Calculated properties

Compound	Symmetry	lab value	Functional	Result
SnZn4SiO8	#82	-	SevenNet-0 (machine-learned potential)	V/N 12.9 Å3/atom
NbAl intermetallic	#11	-	HSEsol	calculated energy band gap 0.00 eV
LaHf3 intermetallic	#187	-	HSE	calculated energy band gap 0.00 eV
Heusler SnCo2Sc	-	ordered moment = 0.55 μB (for Co, magnetization at 5 K)	HISS	electronic DOS in a window of about ±0.2 eV centered on the Fermi energy 0.335 states/eV per atom; near-EF spin polarization -48.95 %; maximum atom-resolved spin moment 1.864 Bohr magnetons
Cd6Te3S2Se	Cm	-	HSE	calculated energy band gap 1.46 eV
RhCu2Sn intermetallic	#12	-	r²SCAN	electronic DOS in a window of about ±0.4 eV centered on the Fermi energy 0.436 states/eV per atom; maximum phonon frequency at Γ (simulation cell) 225.3 cm⁻¹
Cu3In4 intermetallic	#166	-	HSE	electronic DOS in a window of about ±0.2 eV centered on the Fermi energy 0.267 states/eV per atom
stannite-type copper cadmium tin selenide	-	volume = 24.26 Å³/atom (diffraction)	MACE-MPA-0 (machine-learned potential)	V/N 25.4 Å3/atom